Simulation summary

Within r2SCAN+rVV10, ZrVSbO7 in Pnma is found to have an atomic volume of 14 Å^3/atom.
andalusite (Al2SiO5) was studied in r2SCAN+rVV10, where its atomic volume equals 11 Å^3/atom. Experiment gives it a volume of 10.69 Å³/atom (diffraction).
Within DFT (r2SCAN), TaRhZn in Cmmm is found to have an atomic volume of 15 Å^3/atom.
Sr3NiZn2Sb4 in R-3m was studied in DFT (r2SCAN), where its atomic volume equals 28 Å^3/atom.
Au2ZrTiO5 in P1 was studied in r2SCAN+U, where its atomic volume equals 14 Å^3/atom.
Within DFT (r2SCAN), MgTaO3 in Pbca is found to have an atomic volume of 11 Å^3/atom.
Within DFT (r2SCAN), In2WO3 in P-1 is found to have an atomic volume of 16 Å^3/atom.
CrFe3As3 in C2/m was studied in r2SCAN+rVV10, where its atomic volume equals 15 Å^3/atom.